FePt2Ni (P4/mmm) was studied in rMS-RPBEl, where its density of states N(E) averaged over approximately E_F ± 0.2 eV equals 0.659 states/eV per atom, its mean Fermi speed equals 4.139 10⁵ m/s, its spin polarization near the Fermi level equals -55.08 % and its largest atomic spin magnetic moment equals 3.347 μB. Within HISS, OsPt6Ni (P4/mmm) is found to have a density of states N(E) averaged over approximately E_F ± 0.2 eV of 0.362 states/eV per atom, a spin polarization near the Fermi level of -10.21 % and a largest atomic spin magnetic moment of 2.389 μB. LaAuCuGa2 (P4/nmm) (+1% biaxial strain in the (001) plane) was studied in PBEsol+D3(BJ), where its density of states N(E) averaged over approximately E_F ± 0.2 eV equals 0.602 states/eV per atom. Within AM05, La2Pd2Cd (P4/mbm) (remark: doubtful) is found to have a density of states N(E) averaged over approximately E_F ± 0.2 eV of 0.744 states/eV per atom. Ti6In2N (P-3m1) was studied in HSE, where its density of states N(E) averaged over approximately E_F ± 0.2 eV equals 0.816 states/eV per atom. Within HLE17, Y2Ni4In3 (P-3m1) is found to have a density of states N(E) averaged over approximately E_F ± 0.2 eV of 0.640 states/eV per atom. Within r²SCAN, Heusler-type Mn3Si is found to have a density of states N(E) averaged over approximately E_F ± 0.2 eV of 0.573 states/eV per atom, a mean Fermi speed of 2.631 10⁵ m/s, a spin polarization near the Fermi level of 59.70 % and a largest atomic spin magnetic moment of 2.856 μB. When it is measured, the ordered moment is 0.19 μB (single crystal, for Mn, single-crystal neutron diffraction). Within SCAN, CoNiP (P4/nmm) (-1.5% biaxial strain in the (100) plane) (remark: doubtful: the average over energy may be far from the value at the Fermi level itself, and can even change the other way) is found to have a density of states N(E) averaged over approximately E_F ± 0.2 eV of 0.157 states/eV per atom. Within optB86b-vdW, HfZrLiCuSn4 (Pmm2) is found to have a density of states N(E) averaged over approximately E_F ± 0.2 eV of 0.494 states/eV per atom. Within MS0, NiRu4 (I4/mmm) is found to have a density of states N(E) averaged over approximately E_F ± 0.2 eV of 1.201 states/eV per atom. TiMo3W2PtIr (Pm) was studied in rMS-RPBEl, where its density of states N(E) averaged over approximately E_F ± 0.2 eV equals 0.943 states/eV per atom. Within GGA-PBEsol, Ti5Nb (Amm2) (-3% uniaxial strain along [001]) is found to have a density of states N(E) averaged over approximately E_F ± 0.2 eV of 1.468 states/eV per atom, an energy relative to the unstrained structure of 5.315 meV atom⁻¹ and a longitudinal stress in uniaxial tension (+) or compression (−) of -2.741 GPa. Within r²SCAN, Mg2PtPd3 (Cmmm) is found to have a density of states N(E) averaged over approximately E_F ± 0.2 eV of 0.419 states/eV per atom. CoPtIr2Si5 (P3m1) was studied in OFR2, where its density of states N(E) averaged over approximately E_F ± 0.2 eV equals 0.440 states/eV per atom. MoAs2 (Cmc21) was studied in HSE, where its density of states N(E) averaged over approximately E_F ± 0.2 eV equals 0.093 states/eV per atom. Au5Sn (R32) (-1.5% biaxial strain in the (0001) plane) was studied in r²SCAN (remark: doubtful: the k-mesh, or the interpolation on it, may be too coarse), where its density of states N(E) averaged over approximately E_F ± 0.2 eV equals 0.254 states/eV per atom and its energy relative to the unstrained structure equals 4.437 meV atom⁻¹. Within r2SCAN+rVV10, SiMnSe4 (C2/m) (+1% biaxial strain in the (100) plane, other dimensions held) is found to have a density of states N(E) averaged over approximately E_F ± 0.2 eV of 0.124 states/eV per atom, a spin polarization near the Fermi level of 25.78 %, a largest atomic spin magnetic moment of 3.293 μB, an energy relative to the unstrained structure of 2.057 meV atom⁻¹ and a mean in-plane normal stress in the tension-positive convention of 1.517 GPa. Within r²SCAN, RbAg3F6 (Cmmm) is found to have a density of states N(E) averaged over approximately E_F ± 0.2 eV of 0.422 states/eV per atom. Fe3PtPd2Ni2 (Amm2) (+0.5% biaxial strain in the (010) plane) was studied in GGA-PBEsol, where its density of states N(E) averaged over approximately E_F ± 0.2 eV equals 0.825 states/eV per atom, its spin polarization near the Fermi level equals -61.85 % and its largest atomic spin magnetic moment equals 2.983 μB. Within r²SCAN, PtAgF6 (R-3) (at 4 GPa) is found to have a density of states N(E) averaged over approximately E_F ± 0.2 eV of 0.969 states/eV per atom. Sc4AsTe2Se (I4/mmm) was studied in r²SCAN, where its density of states N(E) averaged over approximately E_F ± 0.2 eV equals 0.469 states/eV per atom. Within HSE, KAgCl3 (R-3c) (+1.6% biaxial strain in the (0001) plane) (remark: doubtful: the run may have ended in a false, metastable or unconverged electronic or spin state) is found to have a density of states N(E) averaged over approximately E_F ± 0.2 eV of 0.225 states/eV per atom. Within DFT-LDA, La2Au6In (Fm-3m) (on the lattice of Sr2Au6In) (remark: doubtful) is found to have a density of states N(E) averaged over approximately E_F ± 0.2 eV of 0.542 states/eV per atom. NbRu4Al3 (Cmmm) (-0.8% biaxial strain in the (100) plane) was studied in r²SCAN, where its density of states N(E) averaged over approximately E_F ± 0.2 eV equals 0.406 states/eV per atom, its energy relative to the unstrained structure equals 2.547 meV atom⁻¹ and its mean in-plane normal stress in the tension-positive convention equals -3.712 GPa. Within optB86b-vdW, Mo5Ru3Ni2 (Cm) (at 10 GPa) is found to have a density of states N(E) averaged over approximately E_F ± 0.2 eV of 0.926 states/eV per atom. Within HSE, Rh2Cu3Pt3 (C222) (on the lattice of Rh2Ir3Pt3) is found to have a density of states N(E) averaged over approximately E_F ± 0.2 eV of 0.703 states/eV per atom. Within GGA-PBEsol, SrNbF6 (Fm-3m) (remark: doubtful: the average over energy may be far from the value at the Fermi level itself, and can even change the other way) is found to have a density of states N(E) averaged over approximately E_F ± 0.2 eV of 1.751 states/eV per atom. Within GGA-PBEsol, Ti3NbRu3Co (Amm2) is found to have a density of states N(E) averaged over approximately E_F ± 0.2 eV of 0.641 states/eV per atom, a spin polarization near the Fermi level of 25.58 % and a largest atomic spin magnetic moment of 1.108 μB. TaMoIrRh (Pmmm) was studied in GGA-PBEsol, where its density of states N(E) averaged over approximately E_F ± 0.2 eV equals 0.775 states/eV per atom, its arithmetic mean of the Voigt and Reuss shear moduli equals 138.5 GPa, its Hill-averaged Young's modulus equals 359.7 GPa, its isotropic Poisson ratio (VRH) equals 0.299, its polycrystalline longitudinal elastic wave velocity v_l equals 5.507 km/s and its transverse sound velocity v_t of the polycrystalline aggregate equals 2.950 km/s. Within optB88-vdW, SrMg2Au2In2 (R-3m) is found to have a density of states N(E) averaged over approximately E_F ± 0.2 eV of 0.392 states/eV per atom. Within SG4, Pd2Ge (P4/nmm) (+1.2% biaxial strain in the (001) plane) is found to have a density of states N(E) averaged over approximately E_F ± 0.2 eV of 0.191 states/eV per atom, an energy relative to the unstrained structure of 3.307 meV atom⁻¹ and a mean in-plane normal stress in the tension-positive convention of 2.927 GPa. Within rev-vdW-DF2, TaMoN (P4/nmm) (at 3 GPa) is found to have a density of states N(E) averaged over approximately E_F ± 0.2 eV of 0.267 states/eV per atom.